Calculated properties

* SnTiSr3O7 (No. 107): rigid-ion Morse (force field) volume per atom 13.8 A^3/atom
* Ce3CaSe4 (No. 65): DFT (PBEsol) volume per atom 25.1 A^3/atom
* Pt3Ta (No. 221), -2% biaxial strain in the (110) plane: HSE06 hybrid DFT density of states N(E) averaged over approximately E_F ± 0.2 eV 0.737 states/eV per atom, average Fermi velocity 3.699 10⁵ m/s
* IrMnHfGe (No. 216): DFT-LDA K_0 238 GPa
* stannite ZnCu2SiTe4 (No. 121), +2.4% biaxial strain in the (001) plane, other dimensions held: SevenNet-l3i5 (machine-learned potential) strain-induced change in total energy 9.854 meV atom⁻¹, avg. in-plane stress (+ = tension) 2.275 GPa
* AlPtCoTi (No. 51): vdW-DF-C09 density of states N(E) averaged over approximately E_F ± 0.2 eV 0.665 states/eV per atom
* MgTaO2 (C2/m): HSE06 hybrid DFT calculated band-gap energy 0.00 eV
* SbCl5 (No. 14): HISS calculated minimum direct band gap 3.613 eV, direction-averaged hole mass m_h (harmonic mean) 2.205 mₑ
* VTa8 (No. 139): DFT (PBEsol) density of states N(E) averaged over approximately E_F ± 0.2 eV 1.402 states/eV per atom
* C10H4F2O2Se (No. 62): DFT (PBEsol) electron effective mass m* 2.69 mₑ
* GaY2ScN4 (No. 65): HSE06 hybrid DFT density ρ 5.665 g/cc, mean nearest-neighbour (NN) spacing 2.226 Å, a-axis lattice constant 6.520 Å, lattice parameter b 9.577 Å, cell parameter along the c axis 3.272 Å, mean bond length between the Y site and its 6 nearest neighbours 2.346 Å
* hexagonal RuZrP: DFT-LDA (remark: doubtful: the average over energy may be far from the value at the Fermi level itself, and can even change the other way) density of states N(E) averaged over approximately E_F ± 0.2 eV 0.649 states/eV per atom
* AlSBr (No. 11): HSE06+D3 calculated minimum direct band gap 4.213 eV
* monoclinic Cu2SiS3, -1.5% biaxial strain in the (001) plane: DFT (PBEsol) volume per atom 16.7 A^3/atom
* Ni4VMg3 (No. 166), -2.4% uniaxial strain along [11-20]: r2SCAN meta-GGA density of states N(E) averaged over approximately E_F ± 0.2 eV 0.759 states/eV per atom, strain-induced change in total energy 3.403 meV atom⁻¹, uniaxial stress (tension positive) -3.164 GPa
* ZnSr2F6 (No. 139): SevenNet-l3i5 (machine-learned potential) lowest ω_opt(Γ) (< 0 if imaginary) -31.08 cm-1
* ZnNi6Mn (No. 187), -3.6% uniaxial strain along [1-100]: r2SCAN meta-GGA volume per atom 11.0 A^3/atom
* Bi3Sr4Li4Sb (No. 107), +0.75% uniaxial strain along [100]: GLLB-SC direction-averaged hole mass m_h (harmonic mean) 0.247 mₑ
* ZrMnCuS4 (No. 74): PET-OMat-S (machine-learned potential) lowest ω_opt(Γ) (< 0 if imaginary) 50.06 cm-1
* C2H8N4O3 (No. 14), at 0.5 GPa: PET-OMat-S+D3(BJ) (machine-learned potential) (remark: without LO-TO splitting) highest optical phonon frequency at Γ 3441 cm-1
* KO (No. 64), -0.75% uniaxial strain along [100]: r2SCAN meta-GGA volume per atom 18.8 A^3/atom [measured: unstrained KO (Cmce): volume = 19.10 Å³/atom (diffraction)]
* InCuHf (No. 189): r2SCAN meta-GGA a-axis lattice constant 6.805 Å, cell parameter along the c axis 4.034 Å, density ρ 10.99 g/cc, mean nearest-neighbour (NN) spacing 2.678 Å, shortest Hf–X distance (X in the first shell) 2.857 Å, maximum first-shell bond length around hafnium 3.531 Å
* CoCa8 (No. 225), +0.75% uniaxial strain along [110]: DFT (PBEsol) strain-induced change in total energy 0.207 meV atom⁻¹, uniaxial stress (tension positive) 0.224 GPa
* BiGaNa (No. 12): DFT-LDA (remark: doubtful: it includes the strain energy of another functional's geometry) formation energy -0.18 eV/atom